DFT results

ordered TlTe0.5S1.5 [Pnma]
functional: r2SCAN+rVV10
volume per atom: 27.2 A^3/atom
observed: volume = 27.41 Å³/atom (293 K, diffraction)

ReCa3O6 [P2_1/c]
functional: DFT-r2SCAN
volume per atom: 12.8 A^3/atom

Pb2TeO5 [C2/c]
functional: DFT-r2SCAN
volume per atom: 14.8 A^3/atom
observed: volume = 14.66 Å³/atom (diffraction)

Hf2La2O5S2 [I4/mmm]
functional: DFT-r2SCAN
volume per atom: 17.8 A^3/atom

Mn2YGe2 [I4/mmm]
functional: DFT-r2SCAN
volume per atom: 18.1 A^3/atom

Mg3P2 [Ia-3]
functional: DFT-r2SCAN
volume per atom: 21.7 A^3/atom
observed: volume = 21.65 Å³/atom (diffraction)

BaCa(CO3)2 [P321]
functional: DFT-r2SCAN
volume per atom: 13.3 A^3/atom
observed: volume = 13.41 Å³/atom (diffraction)

tantalum hemicarbide (Ta2C) [Pbcn]
functional: DFT-r2SCAN
volume per atom: 13.8 A^3/atom
observed: Ta2C (P-3m1): volume = 13.77 Å³/atom (293 K, diffraction)